Computed values

Within rMS-RPBEl, V3N (P6322) is found to have a volume of 11.4 Å^3/atom.
Within OFR2, orthorhombic Mo2 Si6 V1 (C222) (in the unit cell of Ti₂VSi₆) is found to have a theoretical energy band gap of 0.00 eV.
Nb7Au (P4/mmm) (at 8 GPa) was studied in optPBE-vdW, where its density of states N(E) averaged over approximately E_F ± 0.2 eV equals 0.892 states/eV per atom.
Within r2SCAN meta-GGA, tetragonal Be2 Pb1 Sb4 Sn1 (I4̄) is found to have a density of states N(E) averaged over approximately E_F ± 0.4 eV of 0.094 states/eV per atom, a highest Gamma-point phonon wavenumber of the calculated cell of 480.0 cm⁻¹ and a mixing enthalpy with respect to I4̄2d BeSnSb₂ and I4̄2d BePbSb₂ of 1.145 meV atom⁻¹.
SrCaCuGa (R3m) was studied in HSE06 hybrid DFT, where its theoretical energy band gap equals 0.00 eV.
monoclinic Ag1 Ga3 Pd2 Sr3 Zn3 (Cm) was studied in vdW-DF2, where its volume equals 25.6 Å^3/atom.
orthorhombic Ag1 H1 Se1 (Aem2) ((100) plane strained biaxially by +3%, remaining dimensions unchanged) was studied in r2SCAN+D3(BJ), where its lowest zone-center optical phonon frequency (negative if imaginary) equals 43.53 cm⁻¹.
Within HSE06+D3, InCl3 (C2/m) is found to have a lattice parameter along the a axis of 6.462 angstrom, a b-axis lattice constant of 11.19 angstrom, a cell parameter along the c axis of 6.480 angstrom, a mass density of 3.316 g cm⁻³, an average distance from each atom to its closest neighbor of 2.529 angstrom and a β (conventional cell) of 108.9 deg. As measured, it has a = 6.415, b = 11.09, c = 6.292 Å (229.99 K, X-ray diffraction, on the paper's own axes) and a density of 3.46 g/cm³ (298 K).
orthorhombic La1 P1 Zn1 (Cmcm) was studied in DFT (PBEsol), where its volume equals 20.1 Å^3/atom.
Within BEEF-vdW, tetragonal Pt1 Y3 Zn2 (P4/mmm) is found to have a volume of 22.5 Å^3/atom.
Within PET-OMat-S (machine-learned potential), CaMgS2 (Cmcm) (remark: doubtful: the cell is unstable against strain in DFT) is found to have a shear modulus (VRH average) of 19.92 GPa, a polycrystalline Young's modulus (Hill) of 53.09 GPa, a polycrystalline Poisson's ratio ν (Hill average) of 0.333, a longitudinal acoustic velocity (polycrystalline average) of 5.806 km s⁻¹, a transverse wave speed c_T in a polycrystalline solid of 2.905 km s⁻¹ and an elastic Debye temperature θ_D of 343.1 K.
cubic B1 Rh6 Zr2 (Fm3̄m) was studied in PET-MAD-S 1.6 (machine-learned potential), where its volume equals 14.3 Å^3/atom.
rhombohedral ordered MgSn₀.₅Ge₀.₅O₃ (R3) was studied in DFT (PBEsol), where its m_e* equals 0.31 m₀.
CaZr2Pt3 (P4/mmm) was studied in OFR2, where its density of states N(E) averaged over approximately E_F ± 0.2 eV equals 0.699 states/eV per atom.
orthorhombic Al2 In2 Sb5 Tl1 (Imm2) (6 GPa) was studied in r2SCAN meta-GGA, where its volume equals 29.9 Å^3/atom.
Within DFT (PBEsol), rhombohedral potassium hexafluoroosmate(V) (R3̄) is found to have a maximum local spin moment of 1.587 μ_B.